First-principles data

tetragonal Heusler SnFeRh2 was studied in RPBE, where its net spin moment equals 1.00 μB/atom. Experiment gives it a saturation moment per atom of 0.925 μB (tetragonally distorted Heusler, 4.2 K). Within r2SCAN+U, szomolnokite (FeSO4·H2O) (space group C2/c) (remark: in its own antiferromagnetic order) is found to have a net spin moment of 0.00 μB/atom. Within LAK, spinel mercury thiochromite is found to have a net spin moment of 0.86 μB/atom. As measured, HgCr2S4 (Fd-3m) has a saturation moment per atom of 0.757 μB (spinel, 4 K). Within DFT-LDA, ferrous aluminate (FeAl2O4) (space group #227) (remark: in its own antiferromagnetic order) is found to have a net spin moment of 0.00 μB/atom. Within rev-vdW-DF2, Al20Ti2La (space group #227) is found to have a net spin moment of 0.00 μB/atom. Within AM05, alpha-samarium metal (remark: 4f moments left out) is found to have a net spin moment of 0.00 μB/atom. Within BEEF-vdW, diiron phosphide (Fe2P) (space group #189) is found to have a net spin moment of 1.01 μB/atom. When it is measured, the saturation moment per atom is 0.9567 μB (hexagonal Fe2P type, magnetisation). Within r2SCAN+D3, A15 IrTi3 is found to have a net spin moment of 0.08 μB/atom.